tetragonal AlLiSe2 (I-42d, No. 122) was studied in HSE06, where its calculated smallest direct gap equals 3.938 eV and its hole mass (harmonic mean over directions) equals 0.556 m_e. As measured, AlLiSe2 (Pna21) has a band gap of 3.6 eV (powder, optical band gap).
Within MS-PBEl, Au2Pb3 (P63/mmc) (+1% biaxial strain in the (0001) plane) is found to have a density of states within about 0.2 eV of the Fermi level of 0.502 states/eV per atom.